With DFT (r2SCAN), we obtain for LaThN2I (space group P21/m) (at 3 GPa) a calculated E$_g$^dir of 2.509 eV.

With GW (G0W0@r2SCAN), we obtain for monoclinic AgZnSO$_4$F (space group No. 15) a calculated E$_g$^dir of 5.436 eV.

Calculations on orthorhombic ordered Ga$_{0.5}$In$_{0.5}$N (space group No. 31) with TPSSh yield a calculated E$_g$^dir of 0.909 eV. Experimentally, Ga0.5In0.5N (alloy, wurtzite, P63mc) has a band gap of 1.75 eV (film, 295 K, optical absorption).

Calculations on rhombohedral KRhSe$_2$ (space group No. 160) (biaxial ε$_∥$ = +3%, (0001) plane) with DFT-PBEsol yield a calculated E$_g$^dir of 0.813 eV.

Calculations on orthorhombic BiN$_2$F$_5$ (space group No. 71) (+1.2% [010]/[100] shear strain) with HSE06+D3(BJ) yield a calculated E$_g$^dir of 4.851 eV, a strain energy per atom of 0.048 meV atom⁻¹ and a σ$_{shear}$ of 0.060 GPa.

With DFT-PBEsol, we obtain for Si (space group P21/m) (at 6 GPa) (remark: doubtful: the gap is so narrow that the bands may be crossed or inverted) a calculated E$_g$^dir of 0.094 eV. When Si (phase not stated) at ambient pressure is measured, the smallest direct gap is 3.4 eV (4.2 K, at Γ point).

With DFT (LDA), we obtain for orthorhombic GaO (space group No. 71) a calculated E$_g$^dir of 1.735 eV.

With MVS, we obtain for hexagonal SrLiSb (space group No. 187) (lattice parameters set to SrLiBi values) a calculated E$_g$^dir of 1.790 eV.

With revTPSS, we obtain for orthorhombic ordered Sn$_{0.2}$Si$_{0.8}$ (space group No. 44) a calculated E$_g$^dir of 0.401 eV.

Calculations on monoclinic Ba$_2$CaSnTe$_4$ (space group No. 10) with DFT (LDA) yield a calculated E$_g$^dir of 1.454 eV.

With hybrid DFT (HSE06), we obtain for SrHgC2O6 (space group R-3) a calculated E$_g$^dir of 4.470 eV.

With DFT-PBEsol, we obtain for tetragonal GeSi$_4$C$_4$Sn (space group No. 82) (+1.5% [001] uniaxial strain) a calculated E$_g$^dir of 0.989 eV.